* Rb3Ta2AsS11 (Cc): vdW-DF2 mean atomic volume 28.6 Å^3/atom [lab value: volume = 25.67 Å³/atom (100 K, diffraction)]
* cubic rubidium calcium fluoride: HSEsol mean atomic volume 17.3 Å^3/atom [lab value: volume = 17.56 Å³/atom (diffraction)]
* cubic GaV4Se8: optB88-vdW mean atomic volume 20.6 Å^3/atom [lab value: volume = 20.02 Å³/atom (diffraction)]
* Ni2P (P-62m): OFR2 mean atomic volume 10.9 Å^3/atom [lab value: volume = 11.17 Å³/atom (diffraction)]
* CdCl2-type nickel(II) iodide: LAK mean atomic volume 32.5 Å^3/atom
* NbAu2 (P6/mmm): PBE+D3 mean atomic volume 16.9 Å^3/atom [lab value: volume = 16.69 Å³/atom (diffraction)]
* gamma′-Ni3Al (Pm-3m): GGA-PBE mean atomic volume 11.3 Å^3/atom
* cubic lutetium dihydride: optB88-vdW mean atomic volume 10.5 Å^3/atom [lab value: volume = 10.62 Å³/atom (diffraction)]
* ZnBr2 (zinc bromide) (I41/acd): r²SCAN mean atomic volume 31.1 Å^3/atom [lab value: volume = 29.42 Å³/atom (diffraction)]
* IrGe (Pnma): PET-OMATPES (a learned potential that was trained on r2SCAN), at its own relaxed structure and not DFT's mean atomic volume 15.7 Å^3/atom [lab value: volume = 15.37 Å³/atom (diffraction)]
* β-ruthenium tetraphosphide (P-1): optB88-vdW mean atomic volume 16.0 Å^3/atom [lab value: volume = 15.44 Å³/atom (diffraction)]
* CaI2 (calcium iodide) (P-3m1): r2SCANh mean atomic volume 42.8 Å^3/atom
* FeB-type titanium monoboride: r2SCAN+D4 mean atomic volume 10.5 Å^3/atom [lab value: volume = 10.67 Å³/atom (diffraction)]
* YNiGe3 (Cmmm): BLYP mean atomic volume 19.5 Å^3/atom
* monoclinic tungsten dioxide (P21/c): rev-vdW-DF2 mean atomic volume 11.2 Å^3/atom [lab value: volume = 11.09 Å³/atom (diffraction)]
* CuSO4·5H2O (P-1): rev-vdW-DF2 mean atomic volume 8.6 Å^3/atom [lab value: volume = 8.72 Å³/atom (diffraction)]
* alpha-bismuth tantalate: GGA-PBEsol mean atomic volume 13.8 Å^3/atom [lab value: volume = 13.72 Å³/atom (diffraction)]
* merenskyite (palladium ditelluride): r2SCAN-L mean atomic volume 25.6 Å^3/atom [lab value: volume = 23.90 Å³/atom (113 K, diffraction)]
* half-Heusler lithium zinc phosphide: optB88-vdW mean atomic volume 15.8 Å^3/atom [lab value: volume = 16.08 Å³/atom (diffraction)]
* cubic Hf3N4 (I-43d): vdW-DF2 mean atomic volume 11.8 Å^3/atom [lab value: volume = 10.75 Å³/atom (diffraction)]
* BaSm2Ti4O12 (Pm): r²SCAN mean atomic volume 12.2 Å^3/atom
* Ba2HgS5 (Pnma): LAK mean atomic volume 29.1 Å^3/atom [lab value: volume = 27.67 Å³/atom (293 K, diffraction)]
* defect chalcopyrite zinc indium telluride: revPBE mean atomic volume 36.8 Å^3/atom
* C15 ZrMo2: HSE mean atomic volume 17.9 Å^3/atom [lab value: volume = 18.15 Å³/atom (diffraction)]
* L21 Ni2MnSn: BEEF-vdW mean atomic volume 14.2 Å^3/atom [lab value: volume = 13.85 Å³/atom (diffraction)]
* Re2Al (I4/mmm): r²SCAN mean atomic volume 14.2 Å^3/atom
* Fe2GeO4 (iron orthogermanate) (Fd-3m): B3LYP mean atomic volume 10.9 Å^3/atom [lab value: volume = 10.63 Å³/atom (diffraction)]
* antifluorite lithium telluride: HSE mean atomic volume 22.6 Å^3/atom [lab value: volume = 22.93 Å³/atom (diffraction)]
* Tl4Ta2S11 (P-1): vdW-DF2 mean atomic volume 29.5 Å^3/atom [lab value: volume = 25.74 Å³/atom (diffraction)]
* SmS (samarium monosulfide) (Fm-3m): MACE-MPA-0 (a learned potential that was trained on PBE), at its own relaxed structure and not DFT's mean atomic volume 22.8 Å^3/atom [lab value: volume = 23.15 Å³/atom (diffraction)]
* ferroelectric tin thiohypodiphosphate: PBE+D3 mean atomic volume 22.0 Å^3/atom [lab value: volume = 22.86 Å³/atom (diffraction)]
* NaCl-type lithium hydride: MS2 mean atomic volume 7.8 Å^3/atom [lab value: volume = 8.45 Å³/atom (diffraction)]